Simulation summary

## zirconium monotelluride (ZrTe) (P4/nmm, #129), ε_biax = +1.2% in the (001) plane
HSE06+D3(BJ) results
volume: 23 Å³ per atom
expt.: unstrained ZrTe (P-6m2): volume = 23.68 Å³/atom (diffraction)

## GaHg₂AgSe₄ (I4̄2m, #121)
HSE results
volume: 27 Å³ per atom

## Mo₅Er (P4/mmm, #123)
PET-OMat-S (machine-learned potential) results
volume: 17 Å³ per atom

## Bi₄PtPd₃Gd₄ (P4̄3m, #215)
HSE results
volume: 25 Å³ per atom

## Al₃CuAg₂W₂ (P4mm, #99)
GGA-PBEsol results
volume: 15 Å³ per atom

## ordered HgS₀.₅Se₀.₅ (P3m1, #156)
r²SCAN results
volume: 28 Å³ per atom

## MgAg2Zn (Fm-3m)
LDA results
volume: 16 Å³ per atom
expt.: volume = 16.78 Å³/atom (diffraction)

## SnPb₂S₂Te (P3m1, #156)
LDA results
volume: 26 Å³ per atom

## strontium peroxide (SrO₂) (Immm, #71)
MS2 results
volume: 15 Å³ per atom
expt.: SrO2 (I4/mmm): volume = 13.76 Å³/atom (diffraction)

## SrCaMgPBi (Cmc2₁, #36)
PET-MAD-S 1.6 (machine-learned potential) results
volume: 29 Å³ per atom

## AgCaP (F4̄3m, #216)
vdW-DF-cx results
volume: 21 Å³ per atom
expt.: AgCaP (P-62m): volume = 19.93 Å³/atom (diffraction)

## MoW₂Ta₃ (Cmmm, #65)
r²SCAN results
volume: 17 Å³ per atom

## Al₈LaMg₃ (P3m1, #156)
GGA-PBEsol results
volume: 19 Å³ per atom

## rocksalt strontium oxide (Fm3̄m, #225), ε_biax = -1.2% in the (110) plane
GGA-PBEsol results
volume: 17 Å³ per atom
expt.: unstrained SrO (Fm-3m): volume = 17.18 Å³/atom (diffraction)

## Sn₂CdBeSbAs₃ (Cm, #8), ε_biax = -3.6% in the (001) plane
HISS results
volume: 25 Å³ per atom

## TiGeO4 (Cmmm), +1.5% uniaxial strain along [001]
PET-MAD-S 1.6 (machine-learned potential) results
volume: 10 Å³ per atom

## Ca6Se5 (C2/m)
r²SCAN results
volume: 28 Å³ per atom

## BaNa₄P₂ (R3̄m, #166)
HSE results
volume: 25 Å³ per atom

## Rh₄Fe (I4/m, #87)
HISS results
remark: not the ground state; doubtful
volume: 14 Å³ per atom

## ordered Hf₀.₂₅Ti₀.₇₅O₂ (P2/m, #10)
GGA-PBEsol results
volume: 11 Å³ per atom

## GaMoN₂ (P3m1, #156)
LDA results
volume: 11 Å³ per atom

## ZrGeSb (P4/nmm, #129), ε_[001] = -1%, uniaxial
r2SCAN+SOC results
volume: 21 Å³ per atom

## Sn₂InAu (P4mm, #99)
r²SCAN results
volume: 24 Å³ per atom

## CsK4F5 (C2/m)
PBEsol+D3(BJ) results
volume: 19 Å³ per atom

## PtMo₃ (P2/m, #10)
EAM (force field) results
remark: doubtful: it relaxed to a cell whose proportions differ from the given one's by over 8%
volume: 16 Å³ per atom
expt.: PtMo3 (Pm-3n): volume = 15.50 Å³/atom (diffraction)

## HgPbSe2 (P-4m2)
r²SCAN results
volume: 35 Å³ per atom

## MgMoN2 (P63/mmc), +1.5% biaxial strain in the (10-10) plane
vdW-DF3-opt1 results
volume: 10 Å³ per atom
expt.: unstrained MgMoN2 (P63/mmc): volume = 9.68 Å³/atom (298 K, diffraction)

## aluminum chloride (AlCl₃) (R3̄c, #167)
r²SCAN results
volume: 20 Å³ per atom
expt.: AlCl3 (C2/m): volume = 22.09 Å³/atom (diffraction)

## Hf2PSe2 (R-3m)
rVV10 results
volume: 22 Å³ per atom

## zinc silicate (Zn₂SiO₄) (I4̄2m, #121), at p = 12 GPa
TM results
remark: doubtful: it relaxed to a cell whose proportions differ from the given one's by over 8%
volume: 11 Å³ per atom
expt.: Zn2SiO4 (R-3) at ambient pressure: volume = 12.46 Å³/atom (diffraction)

## ordered Ga₀.₂₅Al₀.₇₅N (C2/m, #12), ε_biax = -1.5% in the (001) plane
GGA-PBEsol results
volume: 8 Å³ per atom

## InIr₂Sr₂Si (P4mm, #99)
rev-vdW-DF2 results
volume: 24 Å³ per atom